First-principles data

## Cd4Mg2STe5 (P3m1)
PBEsol results
volume per atom: 32.1 Å^3/atom

## MoSi2-type Au2Al (I4/mmm)
PBEsol+SOC results
volume per atom: 16.0 Å^3/atom

## Ni-Ag-In compound NiAg3In2 (P-3m1)
AM05 results
volume per atom: 16.9 Å^3/atom

## nickel tin nitride Ni3SnN (Pm-3m)
PBEsol results
volume per atom: 11.4 Å^3/atom

## Be2Hg4Te5Se (Cm)
MACE-MPA-0+D3(BJ) (machine-learned potential) results
volume per atom: 29.0 Å^3/atom

## barium palladium silicide BaPd2Si (R-3m)
HSEsol results
volume per atom: 21.9 Å^3/atom

## zirconium niobium molybdenum nitride ZrNbMoN3 (P6322)
PBEsol results
volume per atom: 10.8 Å^3/atom

## sodium tantalum bismuth oxide Na2TaBiO6 (R3)
rev-vdW-DF2 results
volume per atom: 12.7 Å^3/atom

## wurtzite SiGe (P63mc)
r2SCAN+rVV10 results
volume per atom: 21.3 Å^3/atom

## scandium aluminum nitride Sc3AlN4 (Pm-3m), at 4 GPa
HSE06 results
volume per atom: 10.5 Å^3/atom

## scandium silver selenide ScAgSe2 (R3m), uniaxially strained by +1.5% along [0001]
LDA results
volume per atom: 22.3 Å^3/atom

## Au-Cu compound AuCu (Pmma)
r²SCAN results
volume per atom: 14.5 Å^3/atom
expt.: AuCu (P4/mmm): volume = 14.39 Å³/atom (diffraction)